Simulation summary

Calculations on CoCuAl2 in #123 (pressurized to 2.5 GPa) with LAK yield a density of states within about 0.2 eV of the Fermi level of 0.435 states/eV per atom.

Calculations on ordered Ta0.625Nb0.375C in #160 (uniaxially strained by +0.75% along [0001]) with GGA-PBE yield a density of states within about 0.4 eV of the Fermi level of 0.344 states/eV per atom, an energy relative to the unstrained cell of 0.856 meV/atom and a uniaxial stress, positive in tension of 3.278 GPa.

Calculations on ordered Sn0.5Ge0.25Si0.25 in #25 (+0.75% (100) biaxial strain) with GGA-PBEsol yield a volume of 27.9 Å³/atom.

With PBE+D3(BJ), we obtain for 2H-WSSe (+2% (0001) biaxial strain) a mean electron mass of 0.54 m_e.

With PBE+U, we obtain for CsMnI3 in #194 a largest spin moment on one atom of 4.575 μB. Experiment gives it an ordered moment of 3.7 μB (for Mn, at a low temperature, by neutron scattering).

With GGA-PBE, we obtain for ordered In4Sn0.5Si0.5O8 in #2 (pressurized to 6 GPa) a mean electron mass of 0.21 m_e.

Calculations on In3AlGa2N6 in #157 with LDA yield a mean electron mass of 0.09 m_e.

With PBE+D3(BJ), we obtain for α-PtO2 in #164 (+3.6% (0001) biaxial strain) a lowest optical phonon at the zone centre (negative if imaginary) of 467.5 cm⁻¹ and a mean electronic relative permittivity of 10.28.

Calculations on ordered AlSe0.75S0.25 in #156 with RPBE+D3+SOC yield a calculated smallest direct gap of 2.331 eV.

With r²SCAN, we obtain for CrNbN2 in #166 (remark: doubtful: it relaxed to a cell whose proportions differ from the given one's by over 8%) a volume of 9.9 Å³/atom.

Calculations on GeHf2N4 in Pm with PET-MAD-S 1.6 (machine-learned potential) yield a volume of 14.9 Å³/atom.

Calculations on YBiIn2O6 in P-3m1 (+3% biaxial strain in the (0001) plane) with SevenNet-l3i5 (machine-learned potential) yield an energy relative to the unstrained cell of 15.24 meV/atom and a mean in-plane stress, positive in tension of 5.064 GPa.